Calculated properties

Task: estimate the DFT (PBE) result for O6 Pb2 Sn1 Zr1 (P4mm).
Answer: theoretical smallest valence-to-conduction band gap at the same k-point 2.571 eV

Q: What does DFT (PBEsol) give for In2 N4 Sc1 Y1 (Imma) (Imma order with 62% unlike pairs)?
A: The formation energy per atom is -0.86 eV atom⁻¹.

Task: estimate the DFT (PBE) result for PbZrO$_{3}$ (lead zirconate) (P4mm) (-2.25% biaxial strain in the (001) plane, other dimensions held).
Answer: E$_{strain}$ 15.47 meV atom⁻¹ and mean in-plane normal stress in the tension-positive convention -7.331 GPa

Task: estimate the DFT (PBE) result for Al3 As1 N1 P1 (P3m1).
Answer: volume 18.0 A^3/atom

Task: estimate the DFT-LDA result for zinc-blende GaSb (F-43m) (-0.8% uniaxial strain along [001]) (remark: doubtful: the gap is so narrow that the bands may be crossed or inverted).
Answer: theoretical smallest valence-to-conduction band gap at the same k-point 0.083 eV
In experiments on unstrained GaSb (F-43m), the band gap is 0.67 eV (298 K).

Q: What does DFT (r2SCAN) give for Ba2 Cd1 Ge1 O5 (Pmm2) (at 12 GPa)?
A: The volume is 15.0 A^3/atom.

Task: estimate the DFT (PBE) result for Pb2HfTiO6 (P4mm) (+0.75% biaxial strain in the (100) plane).
Answer: hole effective mass (harmonic mean over directions) 0.572 mₑ, E$_{strain}$ 0.753 meV atom⁻¹ and mean in-plane normal stress in the tension-positive convention 1.402 GPa

Task: estimate the DFT (r2SCAN) result for laurite (ruthenium disulfide).
Answer: volume 14.9 A^3/atom
When it is measured, the volume is 14.72 Å³/atom (diffraction).

Task: estimate the DFT (PBE) result for ordered Sn$_{0.5}$Si$_{0.5}$C (P$\bar{4}$m2) (+1.6% uniaxial strain along [100], other dimensions held).
Answer: electron band mass 0.31 mₑ

Task: estimate the DFT (PBE) result for Hf1 Pt1 S2 Se2 (Imm2).
Answer: bulk modulus 37 GPa

Task: estimate the DFT (PBE) result for Br1 Cs1 F1 (I4/mmm).
Answer: theoretical smallest valence-to-conduction band gap at the same k-point 2.714 eV

Task: estimate the DFT (PBEsol) result for LuTaO$_{4}$ (lutetium tantalate) (P$\bar{4}$m2).
Answer: min. optical phonon freq. at Γ (imag. as negative) -144.8 cm-1 and ε$_{∞}$ (isotropic average) 5.832
When LuTaO4 (M'-type fergusonite, P2/a, P2/c) is measured, the electronic permittivity is 4.18 (ceramic, 300 K, infrared reflectivity fit).

Q: What does DFT-LDA give for Ga1 Ge2 V1 (R3m)?
A: The volume is 16.1 A^3/atom.

Q: What does DFT (PBE) give for As2 Co1 Mn1 V2 (R3m) (-4.5% biaxial strain in the (11-20) plane)?
A: The cell length a is 3.828 Å, the c-axis lattice parameter is 18.16 Å, the ρ is 7.599 g/cm³, the avg. NN distance r$_{NN}$ is 2.268 Å, the shortest Mn nearest-neighbour distance is 2.198 Å and the maximum first-shell Mn–neighbour separation r$_{max}$ is 2.447 Å.

Q: What does DFT (PBE) give for TaVS5 (Pm)?
A: The volume is 27.7 A^3/atom.

Task: estimate the DFT (PBEsol) result for Cu2 Ge1 Te4 Zn1 (I$\bar{4}$2m) (+3% uniaxial strain along [001], other dimensions held).
Answer: E$_{strain}$ 5.489 meV atom⁻¹ and longitudinal stress in uniaxial tension (+) or compression (−) 2.175 GPa

Q: What does DFT (PBE) give for RuCo3Si8 (Cmmm) (at 5 GPa)?
A: The theoretical E$_{g}$ is 0.00 eV.

Q: What does DFT (r2SCAN) give for ordered KCl$_{0.5}$I$_{0.5}$ (P4/mmm)?
A: The ρ is 2.578 g/cm³, the avg. NN distance r$_{NN}$ is 3.382 Å, the cell length a is 4.786 Å, the c-axis lattice parameter is 6.765 Å and the K-site bond length averaged over the 6 nearest neighbours is 3.384 Å.

Task: estimate the rev-vdW-DF2 result for Hf1 O9 Sr3 Zr2 (P4/mmm) (+2% uniaxial strain along [001], other dimensions held).
Answer: electron band mass 0.50 mₑ

Task: estimate the DFT (r2SCAN) result for K3 Nb1 O8 (I$\bar{4}$2m).
Answer: electron band mass 2.67 mₑ

Q: What does GFN1-xTB (tight binding) give for ordered WS$_{1.25}$Se$_{0.75}$ (Cm)?
A: The theoretical E$_{g}$ is 1.58 eV.

Task: estimate the MACE-MPA-0 (machine-learned potential) result for SrPbRu2O6 (Amm2).
Answer: Hill shear modulus 50.67 GPa and Young's modulus (Voigt–Reuss–Hill average) 133.7 GPa

Task: estimate the SevenNet-l3i5 (machine-learned potential) result for K2NiO2 (I4/mmm) (-2.4% biaxial strain in the (001) plane).
Answer: min. optical phonon freq. at Γ (imag. as negative) 97.46 cm-1

Task: estimate the rSCAN result for TiAl (titanium aluminide) (P$\bar{6}$m2).
Answer: theoretical E$_{g}$ 0.00 eV
In experiments on TiAl (P4/mmm), the band gap is 0 eV (metallic, no gap).